Computed values

Q: What does r²SCAN give for Na5Ir3O12 (space group P-6, No. 174) (remark: the magnetic order is undecided)?
A: The largest atomic moment is 0.23 μB, the magnetisation is 0.09 T, the size of the spin polarisation at Fermi level is 100 % and the lead of parallel spins over the best other order is 1 meV per magnetic atom.

Task: estimate the r²SCAN result for LaCo3B2 (space group P6/mmm, No. 191).
Answer: largest atomic moment 0.72 μB, magnetisation 0.07 T, size of the spin polarisation at Fermi level 8 % and lead of parallel spins over the best other order -17 meV per magnetic atom

Task: estimate the r²SCAN result for YMn3NiB (space group P6/mmm).
Answer: largest atomic moment 3.12 μB, magnetisation 1.31 T, size of the spin polarisation at Fermi level 4 % and lead of parallel spins over the best other order 26.4 meV per magnetic atom

Q: What does r²SCAN give for VFeB3 (space group Cmcm, No. 63)?
A: The largest atomic moment is 1.55 μB, the magnetisation is 0.00 T, the size of the spin polarisation at Fermi level is 0.0 % and the lead of parallel spins over the best other order is -21 meV per magnetic atom.

Task: estimate the r²SCAN result for MnFeCoAs (space group I41/amd, No. 141).
Answer: largest atomic moment 3.81 μB, magnetisation 0.00 T, size of the spin polarisation at Fermi level 0.0 % and lead of parallel spins over the best other order -32 meV per magnetic atom

Task: estimate the r2SCAN+rVV10 result for Tl2MnCrCl6 (space group I4/mmm).
Answer: largest atomic moment 4.30 μB, magnetisation 0.00 T and lead of parallel spins over the best other order -12.2 meV per magnetic atom

Q: What does r2SCAN+U give for FeCrO4 (space group I41md)?
A: The largest atomic moment is 3.63 μB, the magnetisation is 1.21 T, the size of the spin polarisation at Fermi level is 100 % and the lead of parallel spins over the best other order is 35.8 meV per magnetic atom.

Task: estimate the r²SCAN result for Y2CuO4 (space group I4/mmm, No. 139).
Answer: largest atomic moment 0.48 μB, magnetisation 0.00 T and lead of parallel spins over the best other order -49 meV per magnetic atom

Task: estimate the r²SCAN result for MgMn2As2 (space group P42/nmc).
Answer: largest atomic moment 3.97 μB, magnetisation 0.00 T and lead of parallel spins over the best other order -431 meV per magnetic atom

Task: estimate the r²SCAN result for NiSn3S6 (space group C2/m, No. 12).
Answer: largest atomic moment 1.33 μB, magnetisation 0.00 T and lead of parallel spins over the best other order -78 meV per magnetic atom

Task: estimate the PBE result for ScS2 (space group Pa-3).
Answer: largest atomic moment 0.28 μB, magnetisation 0.00 T and lead of parallel spins over the best other order -8 meV per magnetic atom

Task: estimate the r²SCAN result for Fe5Ge2Te2 (space group P-3m1, No. 164) (remark: the magnetic order is undecided).
Answer: largest atomic moment 2.87 μB, magnetisation 0.84 T, size of the spin polarisation at Fermi level 14 % and lead of parallel spins over the best other order 1 meV per magnetic atom

Q: What does r²SCAN give for t-lithium manganese(III) oxide?
A: The largest atomic moment is 3.20 μB, the magnetisation is 0.00 T and the lead of parallel spins over the best other order is -84 meV per magnetic atom.
Measurements on LiMnO2 (Pmmn) find an ordered moment of 3.69 μB (for Mn, 11 K, neutron powder diffraction).

Q: What does r²SCAN give for KLaTc2O6 (space group Fm-3m, No. 225)?
A: The largest atomic moment is 1.42 μB, the magnetisation is 0.00 T and the lead of parallel spins over the best other order is -433.3 meV per magnetic atom.

Q: What does r2SCAN+rVV10 give for NaV2O4 (space group P2/c, No. 13) (remark: the magnetic order is undecided)?
A: The largest atomic moment is 1.17 μB, the magnetisation is 0.43 T, the size of the spin polarisation at Fermi level is 100 % and the lead of parallel spins over the best other order is 0.0 meV per magnetic atom.

Q: What does r²SCAN give for NdMnSi (space group P4/nmm, No. 129) (remark: 4f moments left out)?
A: The largest atomic moment is 3.74 μB, the magnetisation is 0.00 T, the size of the spin polarisation at Fermi level is 0.0 % and the lead of parallel spins over the best other order is -162 meV per magnetic atom.
In the lab, NdMnSi (Pmmn) shows an ordered moment of 2.97 μB (for Mn, 2 K, neutron powder diffraction).